Computed values

Calculations on a Mn-for-Al substitution (Mn_Al) (site 2 of 2) in rhombohedral aluminum carbide in R-3m (substitution level 1/16) with HSE06 yield a calculated width of the largest electronic gap close to E_F of 1.107 eV, a calculated gap between the highest occupied and lowest unoccupied levels of 0.000 eV, a total spin moment per cell of 4 μB and a maximum local spin moment of 3.980 μB. In the lab, undoped Al4C3 (R-3m) shows a band gap of 3.0 eV (approximate value).
With HSE06, we obtain for a Zn-for-Cu substitution (Zn_Cu) in chalcopyrite copper gallium diselenide (substitution level 1/10) a calculated width of the largest electronic gap close to E_F of 1.204 eV and a calculated gap between the highest occupied and lowest unoccupied levels of 0.000 eV. Experiment gives undoped CuGaSe2 (I-42d) a band gap of 1.7 eV (experimental value quoted from Samanta).
With DD-PBE0, we obtain for a Fe-for-Ga substitution (Fe_Ga) in wurtzite gallium phosphide in P63mc (substitution level 1/18) (remark: doubtful) a calculated width of the largest electronic gap close to E_F of 0.739 eV. In experiments on GaP (P63mc), the band gap is 2.19 eV (nanostructure, film, 10 K, photoluminescence excitation).
With HSE06, we obtain for Ba2NbN3 in C2/c a calculated width of the largest electronic gap close to E_F of 2.934 eV and a calculated gap between the highest occupied and lowest unoccupied levels of 2.934 eV.
With HSE06, we obtain for In3AlAs2Sb2 in Cm a calculated width of the largest electronic gap close to E_F of 0.361 eV and a calculated gap between the highest occupied and lowest unoccupied levels of 0.361 eV.
Calculations on a neutral I-on-Br antisite in Cs2PdI2Br4 in I4/mmm (36-atom cell) with HSE06 yield a calculated width of the largest electronic gap close to E_F of 1.383 eV and a calculated gap between the highest occupied and lowest unoccupied levels of 1.383 eV.
Calculations on a Sb-for-Bi substitution (Sb_Bi) in BiTlF6 in R-3 (substitution level 1/4) with PBEsol (remark: doubtful: it relaxed to a cell whose proportions differ from the given one's by over 8%) yield a calculated width of the largest electronic gap close to E_F of 1.646 eV and a calculated gap between the highest occupied and lowest unoccupied levels of 1.251 eV.
With DD-RSH-CAM+SOC, we obtain for Cd3Hg2Zn3S8 in P3m1 a calculated width of the largest electronic gap close to E_F of 1.990 eV and a calculated gap between the highest occupied and lowest unoccupied levels of 1.990 eV.
With vdW-DF2, we obtain for Ge7S2SeTe4 in Cm a calculated width of the largest electronic gap close to E_F of 0.470 eV and a calculated gap between the highest occupied and lowest unoccupied levels of 0.470 eV.
With r2SCAN, we obtain for Ga substituting for Ni in Na2NiFeF7 in Imma (1 in 4) (remark: not the ground state) a calculated width of the largest electronic gap close to E_F of 1.194 eV and a calculated gap between the highest occupied and lowest unoccupied levels of 0.000 eV.
Calculations on a Cu-for-In substitution (Cu_In) in rh-indium oxide (substitution level 1/12) with HSE06 yield a calculated width of the largest electronic gap close to E_F of 2.487 eV, a calculated gap between the highest occupied and lowest unoccupied levels of 2.487 eV, a total spin moment per cell of 2 μB and a maximum local spin moment of 1.075 μB. Measurements on undoped In2O3 (corundum (α), R-3c) find an optical gap of 3.7 eV.
Calculations on cubic perovskite strontium metasilicate with HSE06 yield a calculated width of the largest electronic gap close to E_F of 4.695 eV and a calculated gap between the highest occupied and lowest unoccupied levels of 4.695 eV.
With B3LYP, we obtain for anatase (titanium dioxide) a calculated width of the largest electronic gap close to E_F of 3.948 eV and a calculated gap between the highest occupied and lowest unoccupied levels of 3.948 eV. Experimentally, it has a band gap of 3.3 eV (anatase, powder, UV-vis diffuse reflectance).
Calculations on Li6CuB4O10 in P1 with r2SCAN yield a calculated width of the largest electronic gap close to E_F of 2.522 eV and a calculated gap between the highest occupied and lowest unoccupied levels of 1.893 eV.
With HSEsol, we obtain for a neutral As-on-Sb antisite (As_Sb) in Ga3As2Sb in P-4m2 (cell size N_atoms = 24) a calculated width of the largest electronic gap close to E_F of 0.666 eV and a calculated gap between the highest occupied and lowest unoccupied levels of 0.666 eV.
Calculations on a Hf-for-Ga substitution (Hf_Ga) (4-fold site) in Ca2Ga2O5 in Ima2 (substitution level 1/8) with HSE06 yield a calculated width of the largest electronic gap close to E_F of 3.529 eV and a calculated gap between the highest occupied and lowest unoccupied levels of 0.000 eV.
Calculations on a Sc-for-Ba substitution (Sc_Ba) in LiBaP in P-6m2 (substitution level 1/8) with r2SCAN+rVV10 yield a calculated width of the largest electronic gap close to E_F of 0.746 eV and a calculated gap between the highest occupied and lowest unoccupied levels of 0.000 eV.
Calculations on neutral Li in an interstitial position (Li_i) in BeCd3Zn2Te6 in P1 (cell size N_atoms = 24) with HSE06 yield a calculated width of the largest electronic gap close to E_F of 1.899 eV and a calculated gap between the highest occupied and lowest unoccupied levels of 0.000 eV.
With HSE06, we obtain for a neutral Zn-on-Sn antisite (Zn_Sn) in ZnGa2SnN4 in I-4 (cell size N_atoms = 40) (remark: doubtful: the k-mesh, or the interpolation on it, may be too coarse) a calculated width of the largest electronic gap close to E_F of 1.753 eV, a total spin moment per cell of 0.250 μB and a maximum local spin moment of 0.047 μB.
With HSE06, we obtain for a Cu-for-Mg substitution (Cu_Mg) in Mg2GaPN4 in Pmn21 (x_Cu = 12.5%) (remark: doubtful) a calculated width of the largest electronic gap close to E_F of 2.098 eV.
With HSE06, we obtain for Ge substituting for P (6-fold site) in Ca3Al2P4 in C2/c (1 in 16) a calculated width of the largest electronic gap close to E_F of 0.860 eV, a calculated gap between the highest occupied and lowest unoccupied levels of 0.646 eV, a total spin moment per cell of 1 μB and a maximum local spin moment of 0.272 μB.
With B3LYP, we obtain for HgCdSTe in R3m (remark: doubtful: the run may have ended in a false, metastable or unconverged electronic or spin state) a calculated width of the largest electronic gap close to E_F of 0.606 eV and a calculated gap between the highest occupied and lowest unoccupied levels of 0.606 eV.
Calculations on a neutral Sn vacancy (V_Sn) in Y2MnSnO6 in R3 (cell size N_atoms = 40) with HSE06 yield a calculated width of the largest electronic gap close to E_F of 1.980 eV, a calculated gap between the highest occupied and lowest unoccupied levels of 0.401 eV, a total spin moment per cell of 16 μB and a maximum local spin moment of 4.003 μB.
With r2SCAN0, we obtain for a neutral native Te interstitial (Te_i) in WMoS2Te2 in P-3m1 (cell size N_atoms = 48) a calculated width of the largest electronic gap close to E_F of 0.410 eV and a calculated gap between the highest occupied and lowest unoccupied levels of 0.410 eV.
Calculations on a neutral Sb vacancy (4-fold site) in K2NaInSb2 in Cmce (24-atom cell) with DD-RSH-CAM (remark: doubtful: a hybrid seldom loses a moment, so this one has probably kept a false state from its start) yield a calculated width of the largest electronic gap close to E_F of 0.487 eV, a calculated gap between the highest occupied and lowest unoccupied levels of 0.000 eV, a total spin moment per cell of 0.000 μB and a maximum local spin moment of 0.000 μB.
With HSE06, we obtain for GdMnGe2O7 in Cmme a calculated width of the largest electronic gap close to E_F of 3.584 eV, a calculated gap between the highest occupied and lowest unoccupied levels of 3.584 eV and a maximum local spin moment of 6.945 μB.
With HSE06, we obtain for GaAl4N5 in Cm a calculated width of the largest electronic gap close to E_F of 4.474 eV and a calculated gap between the highest occupied and lowest unoccupied levels of 4.474 eV.
With PBE0, we obtain for ordered Cd0.875Zn0.125Te in P3m1 a calculated width of the largest electronic gap close to E_F of 2.159 eV and a calculated gap between the highest occupied and lowest unoccupied levels of 2.159 eV.
With r2SCAN, we obtain for InGaPSb in I212121 a calculated width of the largest electronic gap close to E_F of 0.647 eV and a calculated gap between the highest occupied and lowest unoccupied levels of 0.647 eV.
Calculations on MgBi4O8 in P-1 with TPSS yield a calculated width of the largest electronic gap close to E_F of 0.911 eV and a calculated gap between the highest occupied and lowest unoccupied levels of 0.911 eV.
Calculations on a Si-for-Ge substitution (Si_Ge) (5-fold site) in CaGe2O5 in Pbam (substitution level 1/8) with HSE06 yield a calculated width of the largest electronic gap close to E_F of 4.907 eV and a calculated gap between the highest occupied and lowest unoccupied levels of 4.907 eV.
Calculations on neutral H in an interstitial position (H_i) in Tl2InBiBr6 in R3 (cell size N_atoms = 30) with DD-r2SCANH (remark: doubtful) yield a calculated width of the largest electronic gap close to E_F of 1.551 eV.